DFT results

Crystal, Symmetry, System, Theory, Remark, Result, observed
Ag5Mn4O10, P1, -, r2SCAN+U, -, largest site-resolved magnetic moment 3.28 Bohr magnetons; spontaneous magnetization 0.65 T; min(E_non-FM) − EFM 23 meV per magnetic atom, -
LuNiIn, P6̄2m, -, r²SCAN, -, formation energy from the elements -0.53 eV per atom, -
MnFeF₅, Cc, -, r2SCAN+U, -, ρ_calc 4.09 g/cm³; decomposition energy ΔEd (compound minus competing phases) 41 meV per atom, -
Fe5Al4, I4/mmm, -, r²SCAN, -, net spin moment 1.38 μ_B/atom, -
BaRh₃B₂, P6/mmm, -, r²SCAN, -, volume per atom 14.1 Å^3/atom, -
Tl₇Mn₂F₁₁, Amm2, -, r2SCAN+U, -, net spin moment 0.00 μ_B/atom, -
Ba2Mn3CoAs4, P42/nnm, -, r²SCAN, -, largest site-resolved magnetic moment 3.88 Bohr magnetons; spontaneous magnetization 0.00 T; min(E_non-FM) − EFM -241.6 meV per magnetic atom, -
NaLuSe2, R-3m, -, HSE06, -, calculated minimum direct band gap 3.95 eV, -
BaLaNbVO₆, C2/m, -, r²SCAN, -, net spin moment 0.00 μ_B/atom, -
LiMnAlAs₂, P4̄m2, -, "r2SCAN linear response, mean field", -, Néel temperature in the mean-field approximation (linear response) 802 K, -
Ba₂ZnN₂, I4/mmm, -, r2SCAN+rVV10, -, volume per atom 22.1 Å^3/atom, volume 22.51 Å³/atom (diffraction)
CuCO₂F, I4̄2m, -, r2SCAN+D4, -, ρ_calc 3.05 g/cm³; decomposition energy ΔEd (compound minus competing phases) 193 meV per atom, -
Cs₂ThI₄Cl₂, I4/mmm, -, r2SCAN+rVV10, -, volume per atom 43.0 Å^3/atom, -
ordered Zr₀.₅Ti₀.₅Se₂S, Pm, -, vdW-DF-cx, -, net spin moment 0.00 μ_B/atom, -
LaCu₂BS₄, Ama2, -, r²SCAN, -, net spin moment 0.00 μ_B/atom, -
Mn₂BiSb, P6₃/mmc, -, r²SCAN, -, largest site-resolved magnetic moment 4.15 Bohr magnetons; spontaneous magnetization 1.00 T; absolute value of the spin polarization at EF 55 %; min(E_non-FM) − EFM 56.6 meV per magnetic atom, -
NaPbF₃, R3c, compare: mixture, RPBE, -, V_RPBE 18.73 Å^3/atom; formation energy computed using the RPBE functional -2.441 eV per atom, -
LuOCl (lutetium oxychloride), R3̄m, -, PBE, -, formation energy from the elements -3.05 eV per atom, formation enthalpy -987.3 kJ/mol (solution calorimetry in 1.000 N HCl)
Fe₂MnGa, Fm3̄m, -, PBE, -, volume per atom 11.5 Å^3/atom, -
MnCoGa₂, P4₂/mnm, -, r²SCAN, -, net spin moment 1.18 μ_B/atom, "MnCoGa2 (Fm-3m): saturation moment per atom 0.335 μB (5 K, magnetometry)"
kappa-aluminum oxide, -, -, r²SCAN, -, net spin moment 0.00 μ_B/atom, -
Ra₂LuPaO₆, C2/m, -, r²SCAN, -, formation energy from the elements -3.59 eV per atom, -
Sr₄Cu₂Fe₂O₉, C2/m, -, r2SCAN+rVV10, -, largest site-resolved magnetic moment 3.38 Bohr magnetons; spontaneous magnetization 0.00 T; min(E_non-FM) − EFM -320 meV per magnetic atom, -
ZrBe₂, P6/mmm, -, PBE, -, volume per atom 13.6 Å^3/atom, -
KFeCl₄ (potassium tetrachloroferrate(III)), I4̄, -, r2SCAN+U, -, volume per atom 29.5 Å^3/atom, "KFeCl4 (P21): volume 29.37 Å³/atom (293 K, diffraction)"
LiZrIrSn, P6₃mc, -, r²SCAN, -, ρ_calc 9.41 g/cm³; decomposition energy ΔEd (compound minus competing phases) 239 meV per atom; cohesive energy Ec 5.02 eV per atom; DOS at the Fermi level 0.28 per eV per atom, -
Pt₂ZrGa, P6₃/mmc, -, PBE, -, formation energy from the elements -0.99 eV per atom, -
EuGa₂Te₄, Cccm, -, r²SCAN, -, volume per atom 32.9 Å^3/atom, -
Pb9C36ClF17, P1, -, r2SCAN+rVV10, -, volume per atom 13.1 Å^3/atom, -
U2Os2C, P4/mmm, no spin, r²SCAN, -, ρ_calc 17.41 g/cm³; cohesive energy Ec 7.03 eV per atom; DOS at the Fermi level 1.588 per eV per atom, -
Rb2MgHfS4, C2, -, r2SCAN+rVV10, -, formation energy from the elements -1.61 eV per atom, -
ZrNbTe₄, P2/m, -, r2SCAN+D4, the magnetic order is undecided, net spin moment 0.02 μ_B/atom, -